ZnMgO2 (space group P3m1), pressure: 3 GPa | GGA-PBEsol | a: 3.248 Å | c lattice constant: 5.080 Å | volumetric mass density: 4.354 g/cm3 | average nearest-neighbor distance ⟨dNN⟩: 1.959 Å | shortest center-to-vertex distance in the O coordination polyhedron: 1.950 Å | longest O bond length in the first coordination shell: 1.974 Å
GaAs | BLYP | polycrystalline shear modulus in the Voigt-Reuss-Hill approximation: 38.07 GPa | VRH Young's modulus: 91.72 GPa | elastic tensor component C11: 88.49 GPa | elastic tensor component C12: 33.43 GPa | elastic tensor component C44: 47.29 GPa [expt.: shear modulus 46.6 GPa, Young's modulus 117 GPa, C11 118.8 GPa (single crystal, 300 K), C12 53.8 GPa (cubic, single crystal), C44 59.2 GPa (cubic, single crystal)]
GaLuO3 (space group P6_3cm) | GGA-PBEsol | polycrystalline shear modulus in the Voigt-Reuss-Hill approximation: 81.87 GPa | VRH Young's modulus: 212.9 GPa | elastic tensor component C11: 247.7 GPa | elastic tensor component C12: 117.2 GPa | elastic tensor component C13: 140.7 GPa | elastic tensor component C33: 328.0 GPa
RhV2B2 (space group Pnnm) | GGA-PBE | cell volume per atom: 10.2 A^3/atom
Ta2W3VC6 (space group Cm), -1% biaxial strain in the (010) plane | PET-MAD-S 1.6 (machine-learned potential) | strain energy per atom: 3.966 meV per atom | mean in-plane stress σ∥ (positive = tensile): -5.963 GPa
3C-SiC | rSCAN | calculated band gap: 1.75 eV [expt.: band gap 2.4 eV (cubic 3C zincblende)]
Al3Ga3Fe2 (space group P2/m) | LDA (remark: doubtful: it includes the strain energy of another functional's geometry) | ΔHf: -0.27 eV atom⁻¹
OsFeSr2O6 (space group P4/mmm), ordered P4/mmm structure with 67% unlike-atom pairs | GGA-PBE | spin polarization near the Fermi level: 13.49 %
Al2SeS (space group R3m) | PBE+D3(BJ) | electron effective mass m*: 0.47 m₀
Be2NaGe2 (space group P4/nmm) | PET-OMAD-S (machine-learned potential) | elastic tensor component C44: 31.49 GPa | Poisson's ratio (Voigt–Reuss–Hill average): 0.259 | longitudinal sound velocity vl (polycrystalline): 5.416 km/s | transverse sound velocity vt of the polycrystalline aggregate: 3.090 km/s | Debye temperature from elastic constants: 412.8 K
NbGe (space group F-43m) | MS2 | DOS within ~0.2 eV of EF: 0.967 states/eV per atom | mean Fermi velocity ⟨vF⟩: 3.355 10⁵ m/s
WMo3S8 (space group Imm2), -0.8% biaxial strain in the (010) plane | vdW-DF-cx | harmonic mean of the directional hole effective masses: 0.711 m₀
CuBiO2 (space group P4mm), at 8 GPa | r2SCAN+D4 | DOS within ~0.2 eV of EF: 0.159 states/eV per atom | mean Fermi velocity ⟨vF⟩: 5.521 10⁵ m/s
Heusler InAu2Lu, (001) biaxial strain, ε = -1.5% | GGA-PBE | cell volume per atom: 20.7 A^3/atom [expt.: unstrained InAu2Lu (Fm-3m): volume 19.84 Å³/atom (diffraction)]
VCsBr3 (space group P6_3/mmc), (0001) biaxial strain, ε = +1.5% | GGA-PBEsol | a: 7.572 Å | c lattice constant: 6.369 Å | volumetric mass density: 4.448 g/cm3 | average nearest-neighbor distance ⟨dNN⟩: 2.844 Å | shortest center-to-vertex distance in the V coordination polyhedron: 2.608 Å | longest V bond length in the first coordination shell: 2.608 Å [expt.: unstrained VCsBr3 (CsNiCl3 type, P63/mmc): a = 7.56, c = 6.32 Å]
SnGe3Si2N8 (space group Pm) | GGA-PBEsol | electron effective mass m*: 0.31 m₀
L12 NiPt3 (space group Pm-3m) | GGA-PBE | cell volume per atom: 14.5 A^3/atom
WNbTaC3 (space group P3m1), (0001) biaxial strain, ε = -0.5% | r²SCAN | DOS within ~0.2 eV of EF: 0.394 states/eV per atom | strain energy per atom: 0.927 meV per atom | mean in-plane stress σ∥ (positive = tensile): -2.977 GPa
MgSiN2 (space group P3m1) | GGA-PBEsol | lowest zone-center optical phonon frequency (negative if imaginary): 201.3 cm-1
SnSi2C3 (space group P3m1) | rVV10 | calculated band gap: 0.00 eV
MoWS4 (space group Pm), (001) biaxial strain, ε = +1.5% | HSE06@PBE | calculated band gap: 1.21 eV [expt.: unstrained MoWS4 (alloy, P63/mmc): band gap 1.4 eV (photoluminescence at ambient conditions)]
GaS, sheet | GGA-PBE | IP: 6.23 eV
beta-InSe (space group P63/mmc), -1.5% biaxial strain in the (0001) plane | PBE+D3(BJ) | harmonic mean of the directional hole effective masses: 0.179 m₀ | strain energy per atom: 3.277 meV per atom | mean in-plane stress σ∥ (positive = tensile): -1.201 GPa [expt.: unstrained InSe (γ, R3m): hole mass 0.73 m_e (in the basal plane, photoluminescence)]
TiCaO2Te (space group P3m1), applied [0001]–[1-100] shear of +2.25% | GGA-PBE | lowest zone-center optical phonon frequency (negative if imaginary): 99.17 cm-1